{"compound": "rutile-type CrO2", "method": "B3LYP", "local spin moment on Cr [μB]": 1.83}
{"compound": "almandine garnet Fe3Al2Si3O12", "experiment": "a = 11.526 Å (almandine)", "method": "B3LYP", "a-axis lattice constant [Å]": 11.621}
{"compound": "argyrodite Ag8GeS6", "system": "r²SCAN-relaxed geometry", "experiment": "band gap 1.4 eV (single crystal)", "method": "DFT-HSE06", "computed smallest direct gap [eV]": 1.54}
{"compound": "LiGaSe2", "space_group": "Pna21", "experiment": "a = 6.832, b = 8.237, c = 6.535 Å (diffraction, on the paper's own axes)", "method": "DFT-PBE", "length of lattice vector b [Å]": 8.333, "cell parameter along the c axis [Å]": 6.657}
{"compound": "hexagonal Ti5Ge3 (titanium germanide)", "space_group": "P63/mcm, #193", "method": "HSE06+D3", "net magnetization [μB per atom]": 0.00}
{"compound": "cotunnite (PbCl2)", "space_group": "Pnma, #62", "experiment": "a = 7.605 Å (compiled crystal data, on the paper's own axes)", "method": "DFT-r2SCAN", "a-axis lattice constant [Å]": 7.665, "length of lattice vector b [Å]": 4.558, "cell parameter along the c axis [Å]": 9.176}
{"compound": "MoPt2-type VPt2", "method": "HSE06+D3", "remark": "in its own antiferromagnetic order", "net magnetization [μB per atom]": 0.00}
{"compound": "orthorhombic CrB", "experiment": "formation enthalpy -75.4 kJ/mol (orthorhombic)", "method": "r2SCAN0", "formation energy [eV/atom]": -0.13}
{"compound": "carobbiite (KF)", "experiment": "longitudinal speed of sound 4.63 km/s (rock salt, polycrystal), transverse speed of sound 2.587 km/s (298 K), Debye temperature 336 K (from elastic constants at 4.2 K)", "method": "rev-vdW-DF2", "longitudinal sound speed [km s⁻¹]": 4.76, "speed of sound (shear) [km s⁻¹]": 2.69, "Debye temp. [K]": 328}
{"compound": "monoclinic Pb7Bi4Se13 (lead bismuth selenide)", "space_group": "C2/m, #12", "experiment": "a = 13.991, b = 4.262, c = 23.432 Å (300 K, on the paper's own axes)", "method": "DFT-PBEsol", "a-axis lattice constant [Å]": 14.016, "cell parameter along the c axis [Å]": 23.461}
{"compound": "B2 ScAl", "space_group": "Pm-3m", "method": "DFT-HSE06", "atomic volume [Å^3/atom]": 19.1}
{"compound": "monoclinic Ba1 Ga2 O8 Si2", "space_group": "C2/c, #15", "experiment": "Ba1 Ga2 O8 Si2 (phase not stated): static permittivity 7.6 (ceramic, at microwave frequency)", "method": "DFT (LDA)", "low-frequency dielectric constant": 8.3}
{"compound": "chalcopyrite CdSnP2", "space_group": "I-42d", "system": "on the r2SCAN+rVV10 structure", "experiment": "band gap 1.17 eV (chalcopyrite, 298 K, direct)", "method": "G0W0 from HSE06", "computed VBM–CBM gap [eV]": 1.33}
{"compound": "orthorhombic Cs2Sb (cesium antimonide)", "space_group": "Pnma, #62", "experiment": "volume 46.27 Å³/atom (diffraction)", "method": "PBE0", "atomic volume [Å^3/atom]": 49.8}
{"compound": "orthorhombic Ca2Fe2O5 (calcium iron oxide)", "space_group": "Pnma, #62", "method": "r2SCAN+D3", "shear modulus (isotropic average) [GPa]": 59.1, "Young's modulus (isotropic average) [GPa]": 155, "Poisson's ratio of a randomly oriented polycrystal": 0.316, "second-order elastic constant C11 [GPa]": 211, "second-order elastic constant C12 [GPa]": 97.1, "second-order elastic constant C13 [GPa]": 98.9}
{"compound": "monoclinic BaNd2Ti3O10 (barium neodymium titanium oxide)", "space_group": "P21/m, #11", "method": "B3LYP", "remark": "it relaxed far from the starting structure", "formation energy [eV/atom]": -3.54}